* monoclinic Ge3Sn (Cm): PBE volume 26.8 Å³/atom
* rhombohedral LaLuSc2O6 (R32): PBEsol density 6.614 g/cm³, mean distance to the nearest neighbour 2.103 Å, lattice constant a 5.647 Å, lattice constant c 13.63 Å, mean distance from the Sc site to its 6 nearest neighbours 2.076 Å
* rhombohedral ReSTe (R3m): PBE+D3(BJ) volume 19.4 Å³/atom; vs expt.: ReSTe (F-43m): volume = 21.19 Å³/atom (diffraction)
* monoclinic ZrSiGeO6 (P2): LDA mean distance from the Zr site to its 4 nearest neighbours 1.936 Å